According to r2SCAN, TaNbO5 (Cm, #8) (-2.25% biaxial strain in the (001) plane) has a volume of 17.2 Å³ per atom. At the non-SCC DFTB (tight binding) level, silicon dioxide (SiO2) (Fd-3m, #227) (+2.4% uniaxial strain along [001]) shows an energy relative to the unstrained cell of 2.557 meV/atom and a uniaxial stress, positive in tension of 2.174 GPa. At the PBE level, LaMgBiSb (P4/nmm, #129) shows a density of 7.002 g/cm³, a mean distance to the nearest neighbour of 3.147 Å, a lattice constant a of 4.567 Å, a lattice constant c of 11.23 Å and a mean distance from the Mg site to its 12 nearest neighbours of 3.336 Å. According to PBEsol, β-strontium disilicide (I4_1/amd, #141) (-1.5% biaxial strain in the (110) plane) has a density of states within about 0.2 eV of the Fermi level of 0.302 states/eV per atom. At the LDA level, Ag5CuBi2 (Pmm2, #25) shows a volume of 18.8 Å³ per atom. At the PBE0@PBE level, a two-dimensional crystal of AgBP2S6 (+0.75% biaxial strain in its plane) shows an electron affinity of 3.85 eV. According to GLLB-SC, pyrochlore indium germanate (+1% biaxial strain in the (110) plane, other dimensions held) has a theoretical smallest direct gap of 3.142 eV. In the lab, unstrained In2Ge2O7 (C2/m) shows a band gap of 4.43 eV. At the r2SCAN level, rock-salt tin antimonide shows a volume of 28.9 Å³ per atom. Experimentally, SnSb (Fm-3m) has a volume of 28.79 Å³/atom (diffraction). At the rSCAN level, rhombohedral barium titanium oxide (R3m, #160) shows a theoretical band gap of 2.84 eV. In experiments on BaTiO3 (tetragonal, P4mm), the band gap is 3.3 eV. At the r2SCAN+rVV10 level, SrTi2B2O7 (R32) shows a theoretical band gap of 0.39 eV. At the LDA level, Zn2SSe (Amm2, #38) shows a theoretical band gap of 0.00 eV. According to PET-OMat-S (machine-learned potential), CsAu2Cl3 (Cmcm, #63) has an energy of formation of -0.84 eV per atom.